Formula, Space group, Case, Method, Remark, Result, lab value
HfSiO₄, F-43m, "Va_Hf⁰ center, 24-atom supercell", HSE06@PBE, -, calculated maximum gap around the Fermi energy 3.056 eV; calculated E_LUMO − E_HOMO 2.963 eV; net μ_spin per cell 4 μB; highest spin moment of any atom 0.475 μB, undoped HfSiO4 (amorphous): band gap = 6.0 eV
ordered In₀.₇₅Ga₀.₂₅N, Pm, "Pb_In center (site 3 of 3), 8.33% Pb substitution", PW91, -, calculated maximum gap around the Fermi energy 0.202 eV; calculated E_LUMO − E_HOMO 0.000 eV, -
HfSnSi2O8, Cmm2, "neutral O vacancy (site 3 of 4), 24-atom cell", HSE06@PBE, -, calculated maximum gap around the Fermi energy 3.404 eV; calculated E_LUMO − E_HOMO 3.404 eV, -
SnGeSTe, R3m, "Al substituting for Sn, 1 in 7", PBE0, doubtful, calculated maximum gap around the Fermi energy 1.143 eV, -
ordered Hf₀.₅Zr₀.₅O₂, P-4m2, "Va_Zr⁰ center, 24-atom supercell", DFT (PBEsol), -, calculated maximum gap around the Fermi energy 3.053 eV; calculated E_LUMO − E_HOMO 0.161 eV, -
Mg₂C₂O₃Se₃, C2, "P_O center (3-fold site), 1/9 substitution", HSE06@PBE, -, calculated maximum gap around the Fermi energy 1.553 eV; calculated E_LUMO − E_HOMO 1.100 eV; net μ_spin per cell 1 μB; highest spin moment of any atom 0.221 μB, -
GaAs, -, -, DFT (PBEsol), -, calculated maximum gap around the Fermi energy 0.378 eV; calculated E_LUMO − E_HOMO 0.378 eV, "band gap = 1.42 eV (zincblende, 297 K, earlier measurement quoted from literature)"
Rb₂TeSe₄, C2/m, -, PBE0@PBE, -, calculated maximum gap around the Fermi energy 2.330 eV; calculated E_LUMO − E_HOMO 2.330 eV, -
TiO₂, Fd-3m, "Yb_Ti center, 25% Yb substitution", DFT (PBE), -, calculated maximum gap around the Fermi energy 3.193 eV; calculated E_LUMO − E_HOMO 0.000 eV, undoped TiO2 (phase not stated): band gap = 3.2 eV (bulk)
ordered GaSe₀.₅S₀.₅, P-6m2, "Fᵢ⁰ center, 32-atom supercell", PBE+D3(BJ), -, calculated maximum gap around the Fermi energy 1.204 eV; calculated E_LUMO − E_HOMO 0.000 eV, -
InAlN2, P3m1, -, HSE06 hybrid DFT, -, calculated maximum gap around the Fermi energy 1.743 eV; calculated E_LUMO − E_HOMO 1.743 eV, "Al0.5In0.5N (alloy, wurtzite, P63mc): optical gap = 2.56 eV (film, sputtered on sapphire, degenerate n-type 10^20-10^21 cm-3, Burstein-Moss shifted)"
LiYS₂, R-3m, "Ti_Y center, 25% Ti substitution", HSE06 hybrid DFT, "doubtful: the step to a band edge, which was taken from another method's bands, may not hold here", calculated maximum gap around the Fermi energy 1.512 eV; calculated E_LUMO − E_HOMO 1.512 eV, -
TlVC₂, R3m, -, DFT (PBE), -, calculated maximum gap around the Fermi energy 0.330 eV; calculated E_LUMO − E_HOMO 0.330 eV, -
Al4PAs3, Amm2, -, DFT (PBEsol), -, calculated maximum gap around the Fermi energy 1.191 eV; calculated E_LUMO − E_HOMO 1.191 eV, -
HfSiC₂, R3m, "Y_Hf center, +2.25% biaxial strain in the (0001) plane (indexed on the ordered cell), 1 in 7", HSE06 hybrid DFT, doubtful, calculated maximum gap around the Fermi energy 1.085 eV; net μ_spin per cell 1 μB, -
SiC, P3m1, "P_C center (site 4 of 5), 1/20 substitution", GFN1-xTB (tight binding), -, calculated maximum gap around the Fermi energy 1.108 eV; calculated E_LUMO − E_HOMO 0.000 eV, "undoped SiC (4H polytype, P63mc): band gap = 3.26 eV"
PdAs₂, C2/c, -, r²SCAN+D3(BJ)-ATM, -, calculated maximum gap around the Fermi energy 0.586 eV; calculated E_LUMO − E_HOMO 0.586 eV, -
ordered Sn₀.₁₂₅Si₀.₈₇₅C, F-43m, "Va_C⁰ center (next to 3 Si and 1 Sn), 32-atom supercell", DFT-LDA, -, calculated maximum gap around the Fermi energy 0.718 eV; calculated E_LUMO − E_HOMO 0.000 eV, -
α-GeTe, R3m, "Va_Te⁰ center, 32-atom supercell", HSEsol, "doubtful: the step to a band edge, which was taken from another method's bands, may not hold here", calculated maximum gap around the Fermi energy 0.528 eV; calculated E_LUMO − E_HOMO 0.528 eV, "undoped GeTe (distorted rock salt, R3m): band gap = 0.6 eV"
ordered Hf₀.₂₅Zr₀.₇₅O₂, Pmm2, "Va_O⁰ center (site 2 of 6), 24-atom supercell", DFT (PBE), -, calculated maximum gap around the Fermi energy 2.588 eV; calculated E_LUMO − E_HOMO 1.044 eV, -
KFeSe₂, C2/c, "Va_K⁰ center, 32-atom supercell", r2SCAN meta-GGA, -, calculated maximum gap around the Fermi energy 1.004 eV; calculated E_LUMO − E_HOMO 0.000 eV, -
ordered In₀.₅Al₀.₅As₀.₇₅P₀.₂₅, Fmm2, -, PBE0, -, calculated maximum gap around the Fermi energy 2.314 eV; calculated E_LUMO − E_HOMO 2.314 eV, -
ordered Cd₀.₅Zn₀.₅Al₂O₄, F-43m, "Va_O⁰ center (next to 3 Al and 1 Zn), 28-atom supercell", DFT (PBEsol), -, calculated maximum gap around the Fermi energy 1.988 eV; calculated E_LUMO − E_HOMO 1.988 eV, -
InGaN2, Cm, -, DFT (PBE), -, calculated maximum gap around the Fermi energy 0.331 eV; calculated E_LUMO − E_HOMO 0.331 eV, "In0.5Ga0.5N (alloy, wurtzite, P63mc): band gap = 1.75 eV (film, 295 K, optical absorption)"